Computed values

iron nickel germanide Fe₂Ni₉Ge (space group P4/mmm, #123); BEEF-vdW; net moment 0.9 μB per atom
intermetallic MnPt₇ (space group Cmmm, #65), -0.75% biaxial strain in the (001) plane; mBEEF; net moment 0.6 μB per atom
Ba₃P₂O₂Se₆ (space group P3̄m1, #164); PBEsol (remark: doubtful); hole mass (harmonic mean over directions) 0.559 m_e
Ti3MoSi4 (space group Pmmm), +1.5% biaxial strain in the (001) plane; PBEsol; volume 14 Å³ per atom
manganese silicide Mn₃Si (space group Pm3̄n, #223), at 8 GPa; HSE06 (remark: doubtful: the cell isn't fully relaxed); calculated band gap 0.0 eV [lab value: Mn3Si (Fm-3m) at ambient pressure: band gap = 0 eV (a metal, no gap)]
intermetallic CoCu₅Pd₃ (space group Imm2, #44); TM (remark: doubtful: the cells may be in different spin or electronic states, so their differences needn't come from the stated change); net moment 0.2 μB per atom
intermetallic Nb₃Au (space group Pm3̄n, #223); MACE-MPA-0 (machine-learned potential); volume 18 Å³ per atom [lab value: volume = 17.56 Å³/atom (diffraction)]
Ca2PtAu (space group Amm2), -1.2% uniaxial strain along [100]; r2SCAN; longest distance from Ca to its first shell of neighbours 3.119 Å; mean transverse strain 0.512 %